Simulation summary

We ran PW91 on an isolated sheet of TiS2 (on the lattice of SnS2) and found that its EA is 5.8 eV. We ran SevenNet-0 (machine-learned potential) on monoclinic Pt8GeSi7 (space group #6) and found that its minimum optical phonon frequency ω_min at the Γ point (imaginary modes negative) is -27.84 cm⁻¹. We ran GGA-PBEsol on cubic RbKAu2 (space group #225) (at 3 GPa) (remark: without LO-TO splitting) and found that its top zone-centre optical mode is 133 cm⁻¹. When zinc-blende MgO (on the lattice of ZnO) is calculated with PET-OMat-S (machine-learned potential), the bulk modulus B is 109 GPa. As measured, unstrained MgO (Fm-3m) has a bulk modulus of 164 GPa. When tetragonal KInHf2O6 (space group #123) is calculated with GGA-PBEsol, the formation enthalpy is -2.6 eV atom⁻¹. When Sc3InN4 (space group I4/mmm) (+2% biaxial strain in the (001) plane, other dimensions held) is calculated with GGA-PBEsol, the ⟨σ∥⟩ (tension positive) is 8.556 GPa. We ran GGA-PBE on trigonal Sn2HgSeTe2 (space group #156) and found that its density of states within about 0.2 eV of the Fermi energy is 0.398 states/eV per atom. We ran rigid-ion Morse (force field) on SnSi2O6 (space group C2) (+2.4% biaxial strain in the (010) plane) and found that its average volume per atom is 16 A^3/atom. When cubic LiPtIn2 (space group #225) is calculated with vdW-DF-cx, the average volume per atom is 18 A^3/atom. We ran GGA-PBE on monoclinic CoNi4Si10 (space group #12) (+0.5% biaxial strain in the (001) plane) and found that its average volume per atom is 13 A^3/atom. When θ-TaN (space group #187) (+1.5% biaxial strain in the (0001) plane) is calculated with SevenNet-0 (machine-learned potential), the E_strain is 8.541 meV/atom and the ⟨σ∥⟩ (tension positive) is 8.187 GPa. When ferberite (FeWO4) (space group P2/c) is calculated with r2SCAN+rVV10, the density of states within about 0.4 eV of the Fermi energy is 0.407 states/eV per atom, the DOS spin polarization near EF is -99.38 % and the maximum spin magnetic moment on a single atom is 3.715 μB. Experiment gives it an ordered moment of 4.75 μB (for Fe, 30 K, neutron powder diffraction). We ran GGA-PBEsol on monoclinic TiVSi4 (space group #11) and found that its average volume per atom is 13 A^3/atom. When orthorhombic HfZr3O8 (space group #21) is calculated with GGA-PBEsol (remark: doubtful), the directionally averaged hole effective mass (harmonic mean) is 1.148 m₀. When hexagonal Ti2SiPb (space group #187) is calculated with GGA-PBEsol, the formation enthalpy is -0.2 eV atom⁻¹. We ran r²SCAN on orthorhombic AgCoMnO4 (space group #62) and found that its magnetization M is 0.1 Bohr magnetons per atom. We ran GGA-PBEsol on dolomite CaMgC2O6 (space group R-3) (-2.4% biaxial strain in the (0001) plane) (remark: without LO-TO splitting) and found that its top zone-centre optical mode is 1458 cm⁻¹. Measurements on unstrained CaMgC2O6 (R-3) find a highest zone-centre phonon of 1441 cm⁻¹ (295 K, Raman). When ZnSnPAs (space group P3m1) is calculated with MACE-MPA-0 (machine-learned potential) (remark: without LO-TO splitting), the top zone-centre optical mode is 316 cm⁻¹. When rock-salt InAs (+0.8% biaxial strain in the (111) plane) is calculated with PBEsol+SOC, the computed E_gap is 0.0 eV. In the lab, unstrained InAs (cubic, F-43m) shows a band gap of 0.36 eV (300 K). When orthorhombic In2GaN3 (space group #44) is calculated with GGA-PBEsol (remark: doubtful), the formation enthalpy is -0.2 eV atom⁻¹. When orthorhombic Zn5SSe3Te (space group #44) (-1.5% biaxial strain in the (001) plane) is calculated with GGA-PBEsol, the E_strain is 2.757 meV/atom and the ⟨σ∥⟩ (tension positive) is -1.182 GPa. We ran GGA-PBE on cubic Pb (space group #229) and found that its average volume per atom is 32 A^3/atom. When Pb (Fm-3m) is measured, the volume is 30.33 Å³/atom (diffraction). We ran GGA-PBE on orthorhombic VCrN2 (space group #25) and found that its average volume per atom is 8 A^3/atom. When hexagonal SbNbAs2F2 (space group #187) is calculated with LDA, the density of states within about 0.2 eV of the Fermi energy is 0.308 states/eV per atom. When rock-salt RbCl (space group #225) (at 3 GPa) is calculated with GGA-PBE, the average volume per atom is 33 A^3/atom. In the lab, RbCl (Fm-3m) at ambient pressure shows a volume of 35.60 Å³/atom (diffraction). When 2H beta-GaSe (+1.6% biaxial strain in the (0001) plane, other dimensions held) is calculated with PET-OMat-S+D3(BJ) (machine-learned potential) (remark: without LO-TO splitting), the top zone-centre optical mode is 293 cm⁻¹. When unstrained GaSe (hexagonal layered (beta), P63/mmc) is measured, the highest zone-centre phonon is 306.4 cm⁻¹ (single crystal, Raman scattering). When HfCr2 (space group Fd-3m) is calculated with GGA-PBEsol, the electronic DOS g(EF) is 0.604 states/eV per atom. We ran PET-MAD-S 1.6 (machine-learned potential) on hexagonal InTe (space group #194) and found that its formation enthalpy is -0.3 eV atom⁻¹. In experiments on InTe (I4/mcm), the formation enthalpy is -71.2 kJ/mol (298.15 K, direct synthesis in a calorimetric bomb). We ran r²SCAN on trigonal HgCd3S3Se (space group #156) and found that its computed E_gap is 0.6 eV. When cubic GdRu2 (space group #227) (+2.4% biaxial strain in the (001) plane, other dimensions held) is calculated with LDA, the density of states within about 0.2 eV of the Fermi energy is 1.129 states/eV per atom, the DOS spin polarization near EF is 17.48 %, the maximum spin magnetic moment on a single atom is 6.792 μB, the E_strain is 22.25 meV/atom and the ⟨σ∥⟩ (tension positive) is 8.445 GPa. When orthorhombic GeSi2O6 (space group #21) (-0.5% uniaxial strain along [100]) is calculated with GGA-PBEsol, the effective mass of electrons is 0.54 m₀. We ran GGA-PBEsol on tetragonal PbTiO3 (space group #99) (+1% biaxial strain in the (001) plane) and found that its computed E_gap is 1.9 eV.